Simulation summary

[r2SCAN] Cu1 Ge2 Li1 Y2 [P6̄m2, no. 187]: crystal density = 5.61 g/cm3, decomposition energy ΔE_d (compound minus competing phases) = 22 meV per atom, cohesive energy = 4.35 eV atom⁻¹, DOS(E_F) = 0.15 per eV per atom
[HSE06] Ag3 F2 [C2/m, no. 12]: decomposition energy ΔE_d (compound minus competing phases) = -19 meV per atom
[r2SCAN] Mn2 O6 Os1 [C2, no. 5]: calculated band gap = 0.3 eV
[r2SCAN] Na1 O1 Rb1 [P4/nmm, no. 129]: magnetization M = 0.0 μB/atom
[r²SCANh] In2AlRhS6 [R3]: magnetization M = 0.0 μB/atom
[r2SCAN] scheelite-type NaIO₄: r2SCAN electronic dielectric constant = 2.99
[PBE] Co1 Ni1 Si1 [P6̄2m, no. 189]: magnetization M = 0.0 μB/atom
[r²SCAN+rVV10] Fe1 O3 Zr1 [R3̄, no. 148]: average volume per atom = 12 Å³/atom
[r²SCAN+rVV10] Ca1 Mg2 Sb2 [P3̄m1, no. 164]: crystal density = 3.92 g/cm3, cohesive energy = 3.17 eV atom⁻¹; vs expt.: density 3.95 g/cm³ (Al2CaSi2 type, direct density measurement)
[r²SCAN+rVV10] C2 In1 O6 Rb1 [R3̄m, no. 166]: average volume per atom = 13 Å³/atom
[HSE06] LaScSe3 [Pnma]: calculated minimum direct energy gap = 2.24 eV
[r²SCAN+rVV10] tetragonal MnFeAs [P4/nmm, no. 129]: average volume per atom = 14 Å³/atom; vs expt.: volume 14.00 Å³/atom (diffraction)
[PBE] Se2 W1 [Pnma, no. 62]: magnetization M = 0.0 μB/atom
[r²SCAN+rVV10] YNiI [P-3m1]: formation energy from the elements = -1.0 eV atom⁻¹
[r2SCAN] Co2 Ni1 Pt1 [P4₂/mmc, no. 131]: magnetization M = 1.3 μB/atom
[r2SCAN] Fe1 O3 V1 [Pna2₁, no. 33]: calculated minimum direct energy gap = 0.32 eV
[r2SCAN] LaCu3Ru4O12 [Im-3]: maximum on-site magnetic moment = 0.83 μ_B, magnetization = 0.22 T, unsigned degree of spin polarisation at E_F = 100 %
[rev-vdW-DF2] As2 Ra1 Sn2 [R3̄m, no. 166]: crystal density = 6.61 g/cm3, decomposition energy ΔE_d (compound minus competing phases) = -73 meV per atom, DOS(E_F) = 0.02 per eV per atom
[r²SCAN+rVV10] B1 Na1 O2 [P2₁, no. 4]: formation energy from the elements = -2.4 eV atom⁻¹; vs expt.: B1 Na1 O2 (R-3c): formation enthalpy -977 kJ/mol (298 K)
[r²SCAN+rVV10] Ho5O5Br3Cl2 [P4/nmm]: crystal density = 7.33 g/cm3, decomposition energy ΔE_d (compound minus competing phases) = 1 meV per atom
[r²SCAN+rVV10] Cl6 Cs2 Hg1 Pb1 [P2₁/m, no. 11]: formation energy from the elements = -1.7 eV atom⁻¹
[r²SCAN+U+rVV10] K3Cr4F12 [R-3]: crystal density = 3.41 g/cm3
[r2SCAN] Ca1 Mg1 Pt2 [P6₃/mmc, no. 194]: average volume per atom = 19 Å³/atom
[r²SCAN+rVV10] Br2 Cl1 Cr3 Se3 [P31m, no. 157]: magnetization M = 1.0 μB/atom